First-principles data

Crystal  Space group  System  Functional  Remark  Result  lab value
ordered AlAs0.5Sb0.5  R3m  -  r²SCAN  doubtful: it includes the strain energy of another functional's geometry  E_form -0.40 eV per atom  -
BiGe2SbTe5  P3m1  -  r²SCAN  -  harmonic average of the effective mass of holes over crystal directions 0.075 m₀  -
ordered PbS0.5Se0.5  Amm2  -  DFT-LDA  -  mean atomic volume 25.3 Å^3/atom  -
yttrium gallium aluminum nitride Y3Ga2Al3N8  Pm  -  DFT-LDA  -  CBM effective mass 0.25 m₀  -
hafnium zirconium niobium nitride HfZrNbN3  P3m1  (0001) in-plane biaxial strain of +2.4%  LAK  -  density of states within about 0.2 eV of the Fermi energy 0.326 states/eV per atom  -
Ti2HfCN2  Immm  -  GGA-PBEsol  -  a-axis lattice constant 3.066 angstrom; b 4.391 angstrom; lattice constant c 9.170 angstrom; D_calc 8.454 g/cm3; mean nearest-neighbour distance 2.157 angstrom; smallest first-neighbour distance of nitrogen 2.156 angstrom  -
SnGe2N4  Pm  -  GGA-PBE  -  a-axis lattice constant 8.270 angstrom; b 3.225 angstrom; lattice constant c 8.329 angstrom; D_calc 5.426 g/cm3; mean nearest-neighbour distance 1.894 angstrom; β angle of the conventional unit cell 118.2 deg  -
intermetallic Ru3Ir  Pmm2  -  LAK  doubtful: it includes the strain energy of another functional's geometry  E_form -0.06 eV per atom  -
ordered CdI1.5Cl0.5  R-3m  (0001) in-plane biaxial strain of +0.8%  r2SCAN+D3(BJ)  doubtful  harmonic average of the effective mass of holes over crystal directions 0.681 m₀  -
NaLiS2  P63/mmc  +1.5% biaxial strain in the (0001) plane  GGA-PBEsol  -  mean atomic volume 19.5 Å^3/atom  -
ordered W0.75Mo0.25O3  P4  -  PET-OMAD-S (machine-learned potential)  without LO-TO splitting  ω_max(Γ) 1039 cm⁻¹  -
Gd2SeO  R-3m  -  GGA-PBEsol  -  E_form -2.36 eV per atom  -
strontium iron bismuth oxide Sr2FeBiO6  P4/mmm  same cell size and shape as Sr2FeNbO6  r²SCAN  -  density of states within about 0.2 eV of the Fermi energy 0.095 states/eV per atom; spin polarization near EF 19.71 %; maximum site-projected spin moment 3.896 μB  -
Ag4Cr3NiO8  P2/m  -  PBE+U  -  net spin moment 0.62 μB/atom  -
ordered Sc0.6In0.4N  R-3m  (0001) in-plane biaxial strain of +1.6%  GGA-PBEsol  -  out-of-plane strain normal to (0001) -0.827 %  -
titanium tin sulfide TiSnS4  P-3m1  -  DFT-LDA  -  theoretical Eg 0.17 eV  -
Zr3GeO8  C2/m  -  MACE-MPA-0 (machine-learned potential)  -  lowest zone-center optical phonon frequency (negative if imaginary) 44.65 cm⁻¹  -
PdCrO2  C2/m  -2.25% biaxial strain in the (010) plane, other dimensions held  GGA-PBE  -  density of states within about 0.4 eV of the Fermi energy 0.267 states/eV per atom; maximum site-projected spin moment 2.593 μB; energy relative to the unstrained structure 18.99 meV/atom; ⟨σ∥⟩ (tension positive) -12.15 GPa  unstrained PdCrO2 (delafossite, R-3m): ordered moment = 2.2 μB (single crystal, for Cr, 2 K, single-crystal neutron diffraction)
Ge3SiO8  P2/m  -  GGA-PBE  -  theoretical minimum direct energy gap 1.853 eV  -
ZrGeSi2O8  P3m1  -  r²SCAN  -  mean atomic volume 20.7 Å^3/atom  -
Al4B3P7  Cm  (001) in-plane biaxial strain of +1%  GGA-PBE  -  a-axis lattice constant 16.07 angstrom; b 3.588 angstrom; lattice constant c 8.840 angstrom; D_calc 2.524 g/cm3; mean nearest-neighbour distance 2.122 angstrom; smallest first-neighbour distance of aluminum 2.305 angstrom  -
yttrium aluminum phosphide YAlP2  P3m1  -  GGA-PBE  -  lowest zone-center optical phonon frequency (negative if imaginary) 60.15 cm⁻¹; average high-frequency dielectric constant 8.623; directionally averaged long-wavelength refractive index 2.937  -
TaSi3C4  P3m1  -  GGA-PBEsol  -  D_calc 5.770 g/cm3; mean nearest-neighbour distance 1.928 angstrom; a-axis lattice constant 3.138 angstrom; lattice constant c 21.14 angstrom; average nearest-neighbor distance at the 4-coordinate Ta site 2.057 angstrom  -
ordered MoS0.75Se1.25  P3m1  P3m1-ordered, unlike-pair fraction 25%  HSE06@PBE  -  theoretical Eg 0.86 eV  -
PbCdS2  P4/mmm  at 6 GPa  GGA-PBE  -  density of states within about 0.2 eV of the Fermi energy 0.140 states/eV per atom  -
YScTi2O6  P-3m1  -  MACE-MPA-0 (machine-learned potential)  -  elastic stiffness constant C44 67.59 GPa; isotropic Poisson ratio (VRH) 0.360; longitudinal sound speed in the polycrystalline material 7.505 km/s; transverse sound velocity vt of the polycrystalline aggregate 3.508 km/s; θD from elastic constants 509.4 K  -
antifluorite Li2Se  Fm-3m  +1.5% biaxial strain in the (110) plane  GGA-PBEsol  -  theoretical minimum direct energy gap 3.194 eV  -
zirconium nitride ZrN  P63/mmc  -  PET-MAD-S 1.6 (machine-learned potential)  -  mean atomic volume 12.6 Å^3/atom  ZrN (Fm-3m): volume = 11.99 Å³/atom (diffraction)
Cs2Pb2Br5I  Cmmm  (010)-plane biaxial strain: +1.6%, cell clamped out of plane  GGA-PBEsol  -  energy relative to the unstrained structure 3.241 meV/atom; ⟨σ∥⟩ (tension positive) 0.778 GPa  -
intermetallic ScIn3  Pm-3m  same cell size and shape as LaIn3  LDA+U  -  theoretical Eg 0.00 eV  -
strontium bismuth nickel oxide Sr2BiNiO5  Ima2  -  PBE+U  -  E_form -2.14 eV per atom  -
cadmium vanadium oxide Cd2V2O7  Fd-3m  same cell size and shape as Cd2Ta2O7  GGA-PBEsol  doubtful  harmonic average of the effective mass of holes over crystal directions 0.931 m₀  -